DD-r2SCANH with spin-orbit coupling gives InSe3Y (Cmc2_1, #36) a calculated band gap of 2.6 eV. r2SCAN predicts that Cs4Ge10La7Se14Th5 (P1, #1) has a formation energy of -1.5 eV/atom. r2SCAN-L gives Be17Nb2 (R-3m, #166) a magnetisation of 0.00 T and a size of the spin polarisation at Fermi level of 0.00 %. r2SCAN gives a NiPtSi2(11-1) slab (P2_1/m, #11) (NSP calculation) a surface energy of 1.4 J/m2. r2SCAN gives Ti9Pt2C8 (I4/mmm) a net magnetic moment of 0.0 μB/atom. HSE06 predicts that Cu6GeS9Si2 (Cc, #9) has a calculated band gap of 1.7 eV. r2SCAN+rVV10 gives Bi3CsHf12In3 (R-3m, #166) a formation energy of -0.2 eV/atom. r2SCAN+U gives ilmenite-type GeMnO3 a bulk modulus of 184 GPa. r2SCAN+rVV10 gives YBi2ScO8 (P2/c) a shear modulus of 56 GPa and a Young's modulus of 145 GPa. r2SCAN+rVV10 gives AsBrZn2 (Pbam, #55) a calculated band gap of 2.0 eV. HSE06 gives SrPrAlO4 (I4mm) (remark: 4f levels left out) a calculated least direct gap of 4.91 eV. r2SCAN predicts that GeRu3 (P4/mmm, #123) has a formation energy of 0.0 eV/atom. r2SCAN gives IrPt2Ti (P4/mmm, #123) a volume of 15 Å³/atom. Experimentally, La2O7Zr2 (Fd-3m) has a formation enthalpy of -4102 kJ/mol (powder, 298 K, high-temperature oxide melt drop solution calorimetry). r2SCAN gives pyrochlore La2O7Zr2 a formation energy of -3.8 eV/atom. HSE06 gives Hf2O24SbTi9 (P1, #1) a calculated band gap of 2.1 eV. r2SCAN+rVV10 gives the (21-30) surface of CsMo3Se3 (P63/m) a surface energy of 0.4 J/m2. r2SCAN predicts that the (10-10) surface of ZrSe2 (P63/mmc) has a surface energy of 0.6 J/m2. r2SCAN predicts that a neutral barium vacancy (VBa) in Au6Ba5 (Cmmm, #65) (Ba-rich) has a formation energy of 1.9 eV. r2SCAN gives CdGeK2O4 (I-42m, #121) a formation energy of -1.7 eV/atom. r2SCAN+rVV10 gives Ge2ScSe6V (F222, #22) a lead of parallel spins over the best other order of -27 meV per magnetic atom. RPBE predicts that an AsSiV(001) slab (P4/nmm, #129) (slab: large) has an adsorption energy of H by RPBE of 0.13 eV, an adsorption energy of S by RPBE of 0.24 eV and an adsorption energy of H less that of S by RPBE of -0.11 eV. a hydrogen-like model (on r2SCAN's band mass) predicts that an interstitial hydrogen atom (H_{i}) in As13GaRe6 (R3m, #160) (remark: a hydrogen-like estimate) has a defect's donor level, below the conduction-band bottom of 0.00 eV and a defect's deepest level, from the nearer band edge of 0.00 eV. the study of a defect in HSE06 (with r2SCAN's lattice and size correction) predicts that interstitial H in Ti3SnO8 (P2) has a defect's deepest level by HSE06, from the nearer band edge of 0.33 eV, an interstitial hydrogen's donor level below the conduction-band bottom, by HSE06 of 0.33 eV and a formation energy of interstitial H⁺ at the valence-band top, from H2 gas, by HSE06 of -2.61 eV. RPBE against the same mixture relaxed again predicts that Ru8Sn5Ta3 (P4/mmm, #123) (compare: mixture) has an energy in RPBE above the mixture of its competing phases of 34 meV per atom. r2SCAN gives a Ca5O15Ta4(0001) slab (P-3m1, #164) an ionization energy of 5.9 eV. r2SCAN gives the (012) surface of MnFeSi (Pnma) a work function of 4.4 eV. r2SCAN+rVV10 gives Ge4Se3Te (R3m, #160) a density of 5.56 g/cm³, an energy above competing phases of 65 meV/atom and a cohesive energy of 3.49 eV/atom. r2SCAN predicts that a Li2N2Ti(112) slab (I4_1/acd, #142) has a surface energy of 0.9 J/m2. r2SCAN gives Ga6KPt (P4/mmm, #123) a bulk modulus of 65 GPa. RPBE gives a half-Heusler CoSbZr(100) slab (F-43m, #216) an adsorption energy of H by RPBE of -0.68 eV. r2SCAN gives Be4NiPd3 (P4/mmm, #123) a volume of 11 Å³/atom. r2SCAN predicts that N8Ti7 (Fm-3m, #225) has a density of 5.01 g/cm³, an energy above competing phases of 27 meV/atom, a cohesive energy of 6.57 eV/atom and a states at Fermi level of 0.33 per eV per atom.